First-principles data

At the r2SCAN level, B2 YZn [Pm-3m] shows a density of states within about 0.2 eV of the Fermi level of 0.888 states/eV per atom and a mean Fermi velocity of 3.921 10⁵ m/s. Experimentally, BP (F-43m) has a smallest direct gap of 4.25 eV (film, photo- and electroreflectance). At the PBE0@PBE level, cubic boron phosphide shows a computed smallest direct gap of 4.983 eV. According to PBE, Pd2GeSi [P2_1] (+3% biaxial strain parallel to (100), zero out-of-plane strain) has a computed band gap of 0.00 eV. Experiment gives CsF (NaCl structure, Fm-3m) a shear modulus of 9.61 GPa (polycrystal, 298 K, Voigt-Reuss-Hill average of single-crystal constants, from single-crystal elastic constants), a Young's modulus of 25.41 GPa (polycrystal, 298 K, Voigt-Reuss-Hill average of single-crystal constants, from single-crystal elastic constants) and a Poisson's ratio of 0.323 (polycrystal, 298 K, Voigt-Reuss-Hill average of single-crystal constants, from single-crystal elastic constants). At the r2SCAN level, CsF [P63/mmc] shows a shear modulus (Hill average) of 5.02 GPa, a Young's modulus (Hill average) of 13.86 GPa, an energy relative to the rocksalt structure of 46.36 meV/atom and a Poisson's ratio (Hill average) of 0.382. At the PBE level, BiNa6As [P4/mmm] (remark: doubtful) shows an elastic constant C44 of 21.53 GPa, a Poisson's ratio (Hill average) of 0.297, a longitudinal speed of sound in a polycrystal of 3.189 km/s, a transverse speed of sound in a polycrystal of 1.712 km/s and an elastic Debye temperature of 192.7 K. According to PBEsol, SnSi3 [P2_1/m] has a density of states within about 0.2 eV of the Fermi level of 0.202 states/eV per atom. According to PBEsol, ScInN2 [P-4m2] ((001) in-plane biaxial strain of -0.5%) has a lowest optical phonon at the zone centre (negative if imaginary) of 157.9 cm⁻¹ and a mean electronic relative permittivity of 6.874. At the PBEsol level, InScY2N4 [P2/m] (-2.4% biaxial strain parallel to (001), zero out-of-plane strain) (remark: doubtful) shows a mean electronic relative permittivity of 10.38 and a long-wavelength refractive index (mean over directions) of 3.221. According to PBE, Pd6GeSi2 [P-6] (-0.75% uniaxial strain parallel to [0001]) has a mean transverse strain of 0.297 %. According to PBEsol, LiNa3S4 [P-6m2] has a volume of 20.5 Å³/atom. In the lab, unstrained Cu3PS4 (Pmn21) shows a volume of 17.52 Å³/atom (diffraction). At the PET-OMAD-S (machine-learned potential) level, Cu3PS4 (copper thiophosphate) [Pm] ((001) in-plane biaxial strain of +0.8%) shows a volume of 17.2 Å³/atom. According to HSEsol, a sheet of AuBr (+6% uniaxial strain in its plane, at right angles to a shortest lattice vector, other dimensions held) has an ionization potential of 6.10 eV. According to MACE-MPA-0 (machine-learned potential), AgBaLaTeO6 [F-43m] has a formation energy of -1.94 eV/atom. According to LDA, SnOHCl [Pmm2] (in the TiOHCl lattice) has a density of states within about 0.2 eV of the Fermi level of 0.051 states/eV per atom. At the r2SCAN level, In2Cu2S3Se [C2] (remark: doubtful: the gap is so narrow that the bands may be inverted) shows an electron effective mass of 0.06 m_e. Experiment gives CdTe (zincblende, F-43m) a formation enthalpy of -22.1 kcal/mol. According to SevenNet-0+D3(BJ) (machine-learned potential), hexagonal cadmium telluride has a formation energy of -0.36 eV/atom. At the WC level, TiSi (titanium monosilicide) [Cmmm] (remark: without LO-TO splitting) shows a highest zone-center phonon of 365 cm-1. At the rev-vdW-DF2 level, Ge8SSe4Te3 [Pm] (+4.5% axial strain along [010] at fixed cross-section) shows a computed band gap of 0.64 eV. Measurements on Ni (Fm-3m) find a bulk modulus of 177 GPa (polycrystal, 293 K, soft). At the r2SCAN level, Ni [Fm-3m] shows a bulk modulus of 221 GPa. At the PET-OMat-S (machine-learned potential) level, Mn2SSe [C222] (remark: doubtful) shows a formation energy of -0.44 eV/atom. According to SevenNet-0 (machine-learned potential), BiIn3Ni8 [P-6m2] has a lowest optical phonon at the zone centre (negative if imaginary) of -42.31 cm⁻¹. At the PBE+D3(BJ) level, tetragonal germanium(IV) sulfide [I-42d] ((110) in-plane biaxial strain of -1.5%) shows a hole mass (harmonic mean over directions) of 0.570 m_e, an energy relative to the unstrained cell of 1.752 meV/atom and a mean in-plane stress, positive in tension of -0.808 GPa. According to MACE-MPA-0+D3(BJ) (machine-learned potential), GaInS2 [P-6m2] (in the InGaSe2 lattice) has an elastic constant C44 of 9.07 GPa. According to PET-OMat-S (machine-learned potential), a two-dimensional structure of SbP (antimony phosphide) (ε_biax = +1.5% in plane) has an energy relative to the unstrained cell of 3.329 meV/atom and a mean in-plane stress, positive in tension of 0.715 N/m. At the PET-MAD-S 1.6 (machine-learned potential) level, YAgCs2Cl6 [P4/mmm] shows a shear modulus (Hill average) of 11.48 GPa, a Young's modulus (Hill average) of 29.36 GPa, an elastic constant C11 of 62.38 GPa, an elastic constant C12 of 15.42 GPa, an elastic constant C13 of 7.23 GPa and an elastic constant C33 of 29.96 GPa. At the r2SCAN level, MoZrC2 [P4/mmm] shows a density of 7.572 g/cm³, a mean distance to the nearest neighbour of 2.245 Å, a lattice constant a of 3.212 Å, a lattice constant c of 4.491 Å and a mean distance from the Zr site to its 6 nearest neighbours of 2.262 Å. At the PET-OMAD-S (machine-learned potential) level, R8 silicon (-0.5% uniaxial strain parallel to [0001]) shows an energy relative to the unstrained cell of 0.203 meV/atom and a uniaxial stress, positive in tension of -0.687 GPa. At the PBE level, K5AgS3 [P-62m] (+0.5% biaxial strain in the (0001) plane) shows a computed band gap of 1.13 eV. According to PBE, Si3N2P2 [Pm] has a density of states within about 0.4 eV of the Fermi level of 0.102 states/eV per atom. According to PBE+D2, InYN2 [P4/mmm] has a volume of 13.8 Å³/atom. At the PET-OMAD-S (machine-learned potential) level, Nb3Ta2C5 [R-3m] shows a volume of 11.0 Å³/atom. At the PBE level, Ta2LaCeSe2 [P4mm] (in the CeLaTa2Te2 lattice) shows a largest spin moment on one atom of 0.122 μB.